Computed values

compound, symmetry, case, functional, remark, highest phonon wavenumber at q = 0 (without LO–TO splitting) [1/cm], lab value
Rh3Ge2Se2, "R-3m, no. 166", -, r2SCAN, without LO-TO splitting, 310, -
PdTe2, P-3m1, "+3.6% biaxial strain in the (0001) plane, other dimensions held", PBE, without LO-TO splitting, 160, -
anatase TiO2, I41/amd, -, Buckingham (force field), without LO-TO splitting, 825, "highest zone-centre phonon = 639 cm⁻¹ (anatase, powder, Raman)"
InGaSe2, -, two-dimensional (2D) nanosheet, PBEsol, without LO-TO splitting, 267, -
C, R-3m, -2% biaxial strain in the (0001) plane, LDA, without LO-TO splitting, 1730, "unstrained C (diamond, Fd-3m): highest zone-centre phonon = 1332 cm⁻¹ (single crystal, T2g, Raman)"
InAlSb2, "P-4m2, no. 115", (001) plane strained biaxially by -1.5%, PBE, without LO-TO splitting, 308, -
MgSiN2, "P3m1, no. 156", "+1.5% biaxial strain in (0001), no Poisson relaxation", PBE, without LO-TO splitting, 1007, "unstrained MgSiN2 (wurtzite-derived orthorhombic, Pna21): highest zone-centre phonon = 1026 cm⁻¹ (powder, Raman)"
NiPd, "P6_3/mmc, no. 194", -, MACE-MPA-0 (machine-learned potential), without LO-TO splitting, 251, -
rock-salt VC, "Fm-3m, no. 225", at 10 GPa, PET-MAD-S 1.6 (machine-learned potential), without LO-TO splitting, 565, -
Si9Ge3N16, P1, -1.5% biaxial strain in the (100) plane, PBE, without LO-TO splitting, 1019, -
Ru4SiGe3, R3, -, PET-OMat-S (machine-learned potential), without LO-TO splitting, 396, -
S, P3221, -, PET-MAD-S 1.6 (machine-learned potential), doubtful: it relaxed to a cell whose proportions differ from the given one's by over 8%; without LO-TO splitting, 466, "S (orthorhombic (rhombic), Fddd): highest zone-centre phonon = 473 cm⁻¹ (polycrystal, 300 K, Raman-active Ag internal mode, Raman scattering)"